optB88-vdW run on NaSb (space group P2₁/c, monoclinic) finished: formation energy per atom = -0.38 eV atom⁻¹; vs experiment: formation enthalpy = -66.2 kJ/mol
r2SCAN run on red bronze KMo₃O₉ finished: V/N = 13.7 Å3/atom; vs experiment: volume = 13.59 Å³/atom (diffraction)
HSEsol run on gadolinium hexaboride (space group Pm-3m, cubic) finished: modulus of elasticity in shear (isotropic) = 102 GPa, Young's modulus (isotropic average) = 260 GPa, Poisson's ratio of a randomly oriented polycrystal = 0.267, c11 = 502 GPa, c12 = 27.8 GPa, c13 = 27.8 GPa; vs experiment: Young's modulus = 209 GPa (polycrystal, 96.7% dense), C11 = 467 GPa (single crystal, 200 K, ultrasonic), C12 = 51 GPa (single crystal, 200 K, ultrasonic)
revPBE+D3 run on antifluorite beryllium carbide finished: modulus of elasticity in shear (isotropic) = 267 GPa, Young's modulus (isotropic average) = 571 GPa, Poisson's ratio of a randomly oriented polycrystal = 0.0676, c11 = 622 GPa, c12 = 19.3 GPa, c13 = 19.3 GPa; vs experiment: Young's modulus = 313.81 GPa (293 K), Poisson's ratio = 0.1
vdW-DF3-opt2 run on A15 V3Ga (space group Pm-3n) finished: V spin magnetic moment m_s = 0.00 Bohr magnetons
PBE0 run on vacancy-ordered double perovskite cesium tin(IV) iodide finished: highest zone-center phonon frequency with LO-TO splitting = 179 1/cm
PBE run on cubic BAs (space group F-43m) (remark: of the electrons alone, at long wavelengths) finished: n = 3.14, Δn = 0.000; vs experiment: refractive index = 3.04 (zincblende, at 908 nm)
r²SCAN+rVV10 run on Tl₂TeBr₆ (space group P4/mnc, tetragonal) finished: formation energy per atom = -0.68 eV atom⁻¹
AM05 run on Li₂WO₃(TeO₃) (space group P2₁/c, monoclinic) finished: theoretical electronic band gap = 3.45 eV
AM05 run on rock salt lithium fluoride finished: c33 = 114 GPa, c44 = 60.3 GPa, c66 = 60.3 GPa; vs experiment: C44 = 63.64 GPa (NaCl type, single crystal, 298 K)
r²SCAN+D4 run on PrAlO3 (space group R-3c) finished: c33 = 437 GPa, c44 = 132 GPa, c66 = 116 GPa
r2SCAN run on chromium(II) chloride (space group Pnnm, orthorhombic) finished: formation energy per atom = -1.41 eV atom⁻¹; vs experiment: formation enthalpy = -1.371 eV/atom (298 K, EMF)
r²SCAN0 run on KGaSnSe₄ (space group I222, orthorhombic) finished: theoretical minimum direct energy gap = 3.76 eV; vs experiment: KGaSnSe4 (γ, cubic, Pa-3): band gap = 2.1 eV
r2SCAN run on cubic Laves phase ScCo₂ finished: net magnetic moment μ = 0.70 Bohr magnetons per atom
vdW-DF2 run on Pd₂In₃ (space group P-3m1, trigonal) finished: V/N = 23.6 Å3/atom
PBE run on BaLa₂In₂Se₇ (space group Pbam, orthorhombic) finished: formation energy per atom = -1.45 eV atom⁻¹
r²SCAN0 run on 1T-hafnium ditelluride finished: unit-cell parameter a = 4.014 Å, cell parameter along the c axis = 7.015 Å; vs experiment: a = 3.951, c = 6.659 Å (CdI2 type)
revTPSS run on Mn₂ZnAs₂ (space group P-3m1, trigonal) finished: V/N = 14.8 Å3/atom; vs experiment: volume = 19.13 Å³/atom (diffraction)
GLLB-SC run on layered lithium cobalt oxide, cell and ions relaxed in r2SCAN+U finished: theoretical electronic band gap = 2.58 eV
PBE0 run on L12 Fe₃Pt finished: V/N = 13.5 Å3/atom; vs experiment: volume = 12.97 Å³/atom (diffraction)
revPBE+D3 run on copper aluminate spinel finished: net magnetic moment μ = 0.14 Bohr magnetons per atom
OFR2 run on eta-AuSn₄ (space group Ccce, orthorhombic) finished: formation energy per atom = -0.04 eV atom⁻¹; vs experiment: AuSn4 (Aea2): formation enthalpy = -39.5 kJ/mol (by solution calorimetry)
PBEsol run on zinc-blende InSb (space group F-43m) (remark: without LO-TO splitting) finished: highest phonon wavenumber at q = 0 (without LO–TO splitting) = 173 1/cm; vs experiment: highest zone-centre phonon = 184.8 cm⁻¹
r2SCAN run on rutile zinc fluoride (space group P4₂/mnm, tetragonal) finished: highest zone-center phonon frequency with LO-TO splitting = 526 1/cm
r²SCAN+D4 run on löllingite-type ruthenium diarsenide finished: V/N = 16.7 Å3/atom; vs experiment: volume = 16.61 Å³/atom (diffraction)
PBE+U run on lacunar spinel AlV₄S₈ (space group F-43m, cubic) finished: net magnetic moment μ = 0.54 Bohr magnetons per atom
HSEsol run on Tl₃CuNb₂Se₁₂ (space group P2₁/c, monoclinic) finished: theoretical minimum direct energy gap = 1.64 eV
r²SCAN+rVV10 run on NaClO3 (space group P213) finished: V/N = 13.6 Å3/atom; vs experiment: volume = 14.12 Å³/atom (diffraction)
MS2 run on molybdenum tribromide (space group Pmmn, orthorhombic) finished: formation energy per atom = -0.66 eV atom⁻¹; vs experiment: MoBr3 (phase not stated): formation enthalpy = -284 kJ/mol (298 K)
MS2 run on hübnerite (manganese tungstate) finished: unit-cell parameter a = 4.765 Å, unit-cell parameter b = 5.735 Å, cell parameter along the c axis = 4.978 Å, unit-cell angle β = 91.22 deg; vs experiment: a = 4.824, b = 5.75, c = 4.99 Å (on the paper's own axes)
PBE+D3 run on Pb₃(B₃O₇)(NO₃) (space group Pnma, orthorhombic) finished: theoretical electronic band gap = 3.06 eV
PBE run on zinc indium telluride (space group I-4, tetragonal) finished: V/N = 35.2 Å3/atom